First-principles data

(2-1-12) trigonal Tm6YP3S6 surface [P-31m, no. 162], against: TiO2 / band alignment in G0W0 (on r2SCAN's bands) (remark: 4f levels left out) / G0W0 valence band offset (hole barrier) from rutile TiO2: -2.68 eV / G0W0 quasiparticle barrier height min(Φe, Φh) from TiO2 (rutile): -2.68 eV
tetragonal TiWO5 [P4/n, no. 85] / r2SCAN / mass per unit volume: 5.50 g/cm3 / energy relative to competing phases: 82 meV per atom / cohesion energy: 6.50 eV per atom
trigonal Ba2NiPtO6 [P31m, no. 157] / r2SCAN+U / mass per unit volume: 7.19 g/cm3 / energy relative to competing phases: 7 meV per atom
In2(CN2)3 [R-3c] / r2SCAN / formation energy: -0.04 eV per atom
monoclinic KTi5Se8 [C2/m, no. 12] / r2SCAN / theoretical band gap: 0.00 eV
monoclinic K3Al5Te8 [C2, no. 5] / r2SCAN+rVV10 / magnetization M: 0.00 μB per atom
RbCa7W7ReO32 [P-4] / r2SCANh / mass per unit volume: 6.04 g/cm3 / energy relative to competing phases: 39 meV per atom
monoclinic RbBa2PO3NF [P2_1/c, no. 14] / r2SCAN / cell volume per atom: 17.1 Å³ per atom
InNbO4 [P2/c] / r2SCAN / formation energy: -2.51 eV per atom
(001) tetragonal Nb2MoAu2 surface [I4/mmm, no. 139], slab: large / r2SCAN / ΔE_H* (r2SCAN): -0.17 eV / ΔE_Cl* (r2SCAN): -1.14 eV / r2SCAN-calculated ΔΔE_ads(H − Cl): 0.97 eV
tetragonal CsV14S4 [P4/mmm, no. 123] / PBEsol / weighted surface energy of the Wulff shape: 0.61 J/m2 / largest {hkl} Wulff area fraction: 73 % / Wulff shape flatness: 5.16 / elongation of the Wulff shape: 1 / sphericity of the equilibrium crystal shape: 0.60 / formation energy of a 5 nm nanoparticle: -0.381 eV per atom
(001) tetragonal Au2Ti6N5 surface [P4/mmm, no. 123] / r2SCAN / surface energy σ: 0.42 J/m2
tetragonal BaRh4Ir4Ga6Bi2 [P4/mmm, no. 123] / r2SCAN / weighted surface energy of the Wulff shape: 0.59 J/m2 / largest {hkl} Wulff area fraction: 66 % / Wulff shape flatness: 4.21 / elongation of the Wulff shape: 1 / sphericity of the equilibrium crystal shape: 0.66 / formation energy of a 5 nm nanoparticle: -0.419 eV per atom
tetragonal Cu10Mn2Sb4S13 [I-42m, no. 121] / HSE06 / formation energy: -0.42 eV per atom
orthorhombic neodymium iridate [Cmc2_1, no. 36] / r2SCAN (remark: 4f moments left out; the magnetic order is undecided) / largest atomic magnetic moment: 0.44 μB / saturation magnetisation μ_0M_s: 0.14 T / modulus of the electron spin polarization P(EF): 46 % / energy gain of the FM state over the most stable alternative spin configuration: -1 meV per magnetic atom [experiment: Nd2Ir2O7 (pyrochlore, Fd-3m): ordered moment 2.4 μB (powder, for Nd, neutron scattering)]
orthorhombic ZnRe2N4 [Pbcm, no. 57] / HSE06 / theoretical direct gap Eg^dir: 1.48 eV / theoretical fundamental gap including spin–orbit effects: 0.88 eV
AgTa3V2O13 [P1] / r2SCAN+rVV10 / K0: 74 GPa
monoclinic Fe2NiPt2Al [P2/m, no. 10] / r2SCAN / mass per unit volume: 12.22 g/cm3 / energy relative to competing phases: 79 meV per atom / cohesion energy: 5.28 eV per atom / DOS at EF: 0.34 per eV per atom
rhombohedral LaBiAl2O6 [R3, no. 146] / r2SCAN / theoretical band gap: 3.89 eV
Ir8Zn4GaSi3 [Pm-3m] / r2SCAN / K0: 265 GPa
SiAs2O5 [Cmc21] / HSEsol / formation energy: -1.87 eV per atom
NaZn3GaS5 [P212121] / r2SCAN+rVV10 / cell volume per atom: 19.6 Å³ per atom
tetragonal RbBa4Nb13O22 [I4mm, no. 107] / r2SCAN / Young modulus: 231 GPa
(010) orthorhombic tungsten monoboride surface / r2SCAN / surface energy σ: 2.61 J/m2
monoclinic Rb4Li4Cu2Ga2Se5S3 [C2, no. 5] / r2SCAN / mass per unit volume: 3.99 g/cm3 / energy relative to competing phases: 28 meV per atom / cohesion energy: 3.38 eV per atom
SrTi3O7 [Cm], interstitial H / r2SCAN, against HSE06's band edges / defect donor level below the conduction band edge: 0.29 eV / deepest defect transition level, from the nearer of the VBM and CBM: 0.29 eV / H⁺ interstitial formation energy at the top of the valence band (chemical potential from H2 gas): -2.48 eV
(2-1-11) trigonal Fe2Pd7 surface [P-31m, no. 162], slab: large / RPBE / RPBE-calculated oxygen adsorption energy ΔE_O*: 0.57 eV
TiP2O7 [P-1], (001) surface / r2SCAN+rVV10 (remark: about 1.9 eV less on a face of like energy) / ionization potential (semilocal DFT): 9.94 eV / electron affinity at the semilocal level: 6.51 eV
tetragonal HfAuGa2 [P4/mmm, no. 123] / r2SCAN / mass per unit volume: 12.50 g/cm3 / energy relative to competing phases: 16 meV per atom / cohesion energy: 4.33 eV per atom / DOS at EF: 0.32 per eV per atom
Dy6Ni17Si6 [Fm-3m] / r2SCAN (remark: 4f moments left out) / magnetization M: 0.07 μB per atom
cubic cobalt(II,III) oxide / r2SCAN / formation energy: -1.36 eV per atom [experiment: formation enthalpy -891 kJ/mol]
hexagonal actinium fluoride [P6_3/mmc, no. 194] / r2SCAN / formation energy: -4.57 eV per atom